First-principles data

formula, space group, system, observed, theory, remark, result
ordered ZnGa0.5Al1.5O4, "R-3m, no. 166", "neutral Zn vacancy, 28-atom host supercell, chemical potentials taken from the elemental phases", -, revPBE+D3(BJ), -, formation energy 6.77 eV
indium gallium antimonide (InGa2Sb3), "Imm2, no. 44", "(010) slab, 13.5 Å slab", -, PBE+D3(BJ), -, theoretical smallest direct gap 0.480 eV
Ga2AlSb3, I-4m2, "(100) surface, 4.4 Å film", -, r²SCAN, -, ionization energy 5.16 eV
ThCr2Si2-type BaPd2As2, I4/mmm, -, -, GGA-PBE, -, formation energy -0.76 eV/atom
CSi3, "P3m1, no. 156", "(11-20) slab, 6.8 Å slab", -, LDA, -, theoretical band gap 0.16 eV
alpha-GeSe, -, "two-dimensional structure, number of layers: 5", GeSe (Pnma): electron affinity = 4.27 eV (ionisation energy less the band gap), rev-vdW-DF2, -, electron affinity 3.95 eV
3C-SiC, -, "Sb atom occupying a Si lattice site, 1 in every 16 substituted", -, GGA-PBE, -, lattice constant a 4.418 Å; mean distance from the doped site to its 4 nearest neighbours 2.094 Å; change in volume per atom 2.671 %
gallium aluminum arsenide (GaAl2As3), "P3m1, no. 156", "(11-20) slab, 8.0 Å slab", -, optB88-vdW, -, electron affinity 4.16 eV
indium gallium aluminum nitride (InGa3Al2N6), "Cm, no. 8", "neutral N vacancy (site 5 of 6), 36-atom host supercell", -, LDA, -, mean outward shift of the defect site's first shell of neighbours -0.062 Å; largest shift of a host atom 0.376 Å
GeCN2O, "Cc, no. 9", -, -, r²SCAN, -, hole mass (harmonic mean over directions) 2.342 m_e
Co-Ag-Cu compound CoAgCu2, "P-6m2, no. 187", "(11-20) slab, 7.8 Å slab", -, GGA-PBEsol, -, density of states within about 0.2 eV of the Fermi level 0.730 states/eV per atom; spin polarisation near the Fermi level -45.29 %; largest spin moment on one atom 1.780 μB
2H-AgAlO2, -, "Cd atom occupying an Al lattice site, 1 in every 8 substituted", -, LDA, doubtful: it includes the strain energy of another functional's geometry, substitution energy 8.10 eV
cadmium hafnium oxide (CdHfO3), "R3c, no. 161", -, -, GGA-PBEsol, -, formation energy -2.53 eV/atom
In2Ga2AlAs5, Cm, "neutral In-on-As antisite (site 2 of 5), 30-atom cell", -, r²SCAN, -, theoretical gap between filled and empty levels 0.000 eV
α-Ga2O3, -, "(0001) slab, 6.7 Å slab", Ga2O3 (C2/m): electron affinity = 4 eV (approximate), GGA-PBEsol, -, electron affinity 4.09 eV
Ni2GeSi, Pmn21, "(100) surface, 5.0 Å film", -, GGA-PBEsol, -, surface energy 1.86 J/m2
titanium niobium silicide (TiNbSi2), "Immm, no. 71", -, -, PET-OMat-S (machine-learned potential), -, lowest optical phonon at the zone centre (negative if imaginary) 60.16 cm⁻¹
WMoN2, P3m1, "(11-20) surface, 7.4 Å film", -, GGA-PBE, -, mean distance to the nearest neighbour 1.993 Å; distance between the film's outermost nuclei 6.254 Å; shortest distance between two atoms 1.939 Å
ordered Hf0.5Zr0.5O2, "Pmmn, no. 59", "(010) slab, 7.2 Å slab", -, RPBE, -, ionization energy 5.82 eV
epsilon-FeSi-type NiSi, -, "Pt atom occupying a Ni lattice site, 1 in every 16 substituted", -, GGA-PBE, doubtful: it includes the strain energy of another functional's geometry, substitution energy 0.34 eV
zincblende HgSe, -, -, bulk modulus = 53.8 GPa, GGA-PBE, -, bulk modulus 43 GPa
InGaNAs, P3m1, "(11-20) surface, 5.6 Å film", -, GGA-PBEsol, -, surface energy 0.70 J/m2
titanium chromium molybdenum nitride (TiCr2Mo3N6), "P-31m, no. 162", -, -, GGA-PBE, doubtful, energy of mixing from CrMoN2 and TiMoN2 in the P-3m1 structure -21.06 meV/atom
GeSi5N8, Pm, "O substituting for N (site 1 of 8), 12.5% O", -, PBE0@PBE, doubtful, theoretical widest gap near the Fermi level 2.064 eV